Simulation summary

With PBEsol, we obtain for CuMnAs [P4/nmm] (-1% biaxial strain in the (001) plane) (remark: not the ground state) an a-axis lattice constant of 3.504 Å, a lattice parameter c of 6.427 Å, a ρ_calc of 8.140 g/cm^3, a mean nearest-neighbor separation of 2.405 Å, a shortest bond length from Cu to its first coordination sphere of 2.478 Å and a largest Cu–ligand distance in the first coordination shell of 2.506 Å. When CuMnAs (P4/nmm) is measured, a = 3.82, c = 6.318 Å (film, X-ray diffraction).

Calculations on tetragonal ordered MgS0.2Se0.8 [I4/mmm, #139] (+1.5% biaxial strain in the (001) plane, other dimensions held) with r²SCAN yield a strain energy of 4.425 meV/atom and an average in-plane normal stress (+ tensile, − compressive) of 2.271 GPa.

Calculations on tetragonal TiPd5P [P4/mmm, #123] with HISS (remark: without LO-TO splitting) yield a highest phonon wavenumber at q = 0 (without LO–TO splitting) of 332 cm^-1.

With PET-OMat-S (machine-learned potential), we obtain for tetragonal ordered Ge0.375Si0.625 [P-4m2, #115] an average volume per atom of 21.5 Å³/atom.

With r²SCAN, we obtain for hexagonal IrPd [P-6m2, #187] an elastic Debye temperature θD of 294.3 K.

Calculations on trigonal Ta2Nb2CN [P3m1, #156] (-1% biaxial strain in the (11-20) plane) with r²SCAN yield an a-axis lattice constant of 3.099 Å, a lattice parameter c of 9.695 Å, a ρ_calc of 11.71 g/cm^3, a mean nearest-neighbor separation of 2.161 Å, a shortest bond length from C to its first coordination sphere of 2.166 Å and a largest C–ligand distance in the first coordination shell of 2.196 Å.

With HSE06, we obtain for rhombohedral CrAl3Ga [R-3m, #166] an E_form of 0.11 eV atom⁻¹.

Calculations on monoclinic MgAsPN4 [Cc, #9] with PET-MAD-S 1.6 (machine-learned potential) yield a G_Hill of 61.14 GPa, an E_Hill of 151.9 GPa, a Poisson's ratio (Hill) of 0.242, a polycrystalline longitudinal sound velocity of 7.121 km/s, a vt (polycrystal) of 4.152 km/s and an elastic Debye temperature θD of 591.5 K.

Calculations on trigonal KAlO2 [P-3m1, #164] with PBEsol yield a theoretical band gap of 4.57 eV.

With EAM (force field), we obtain for tetragonal Co4Pd5 [I4/mmm, #139] a G_Hill of 61.49 GPa, an E_Hill of 167.1 GPa, an elastic stiffness coefficient c11 of 296.2 GPa, an elastic stiffness coefficient c12 of 120.0 GPa, an elastic stiffness coefficient c13 of 175.3 GPa and an elastic stiffness coefficient c33 of 236.4 GPa.

Calculations on LiSrZrAu [F-43m] with PET-MAD-S 1.6 (machine-learned potential) (remark: without LO-TO splitting) yield a highest phonon wavenumber at q = 0 (without LO–TO splitting) of 297 cm^-1.

With MACE-MPA-0 (machine-learned potential), we obtain for tetragonal Cu4Ag4Ge [I4/mmm, #139] an E_form of 0.12 eV atom⁻¹.

With r²SCAN, we obtain for orthorhombic Mo2PtAu [Cmmm, #65] a ρ_calc of 15.49 g/cm^3, a mean nearest-neighbor separation of 2.722 Å, an a-axis lattice constant of 5.444 Å, a b lattice parameter of 8.427 Å, a lattice parameter c of 2.728 Å and a mean Mo-site bond distance (CN = 12) of 2.812 Å.

Calculations on cubic LaCu4In [F-43m, #216] (-1% biaxial strain in the (001) plane) with PET-OMat-S (machine-learned potential) (remark: without LO-TO splitting) yield a highest phonon wavenumber at q = 0 (without LO–TO splitting) of 219 cm^-1.

Calculations on hexagonal SrAuAs [P-6m2, #187] with MS2 yield an electronic DOS in a window of about ±0.2 eV centered on the Fermi energy of 0.250 states/eV per atom and an average Fermi velocity of 3.860 10⁵ m/s.

With r²SCAN, we obtain for MgZnGa4O8 [F-43m] a ρ_calc of 5.666 g/cm^3, a mean nearest-neighbor separation of 1.978 Å, an a-axis lattice constant of 8.350 Å, an average distance between Zn and its 4 nearest neighbours of 1.974 Å and an average distance between Mg and its 4 nearest neighbours of 1.968 Å.

Calculations on rhombohedral Nb2RuMo4 [R3m, #160] with PBEsol yield an average volume per atom of 15.6 Å³/atom.

Calculations on Nb2AuC [P63/mmc] with r2SCAN+SOC yield an electronic DOS in a window of about ±0.2 eV centered on the Fermi energy of 0.522 states/eV per atom.

With PET-MAD-S 1.6 (machine-learned potential), we obtain for monoclinic AuTe2S [Cm, #8] (remark: without LO-TO splitting) a highest phonon wavenumber at q = 0 (without LO–TO splitting) of 250 cm^-1.

Calculations on half-Heusler YPtSb with PET-OMat-S (machine-learned potential) yield an E_form of -1.21 eV atom⁻¹.

With HSE06, we obtain for ZnGeN2 [R-3m] (-1% biaxial strain in the (10-10) plane) a theoretical smallest direct gap of 2.381 eV. Measurements on unstrained ZnGeN2 (Pna21) find a band gap of 3.3 eV (approximate value).

Calculations on trigonal GeSiC [P3m1, #156] with PBEsol yield an electronic DOS in a window of about ±0.2 eV centered on the Fermi energy of 0.206 states/eV per atom, an unscreened plasma energy averaged over polarisation directions of 4.652 eV, an ωp (basal plane) of 4.890 eV, a Drude plasma energy ħω_p along the c axis of 4.135 eV, a direction-averaged resistivity scaling figure of merit (ρ0λ) of 17.75 10⁻¹⁶ Ω m² and an ab-plane ρ × λ of 16.74 10⁻¹⁶ Ω m².

Calculations on orthorhombic Ti6Nb3Ni2Pd [Cmmm, #65] with WC (remark: doubtful: it includes the strain energy of another functional's geometry) yield an excess enthalpy over a mechanical mixture of P4/mmm Ti2NbPd and P4/mmm Ti2NbNi of 6.907 meV/atom.

With PBEsol, we obtain for monoclinic Rb3TaTeSePo2 [Cm, #8] (remark: doubtful) a total (electronic + ionic) dielectric constant of 8.6.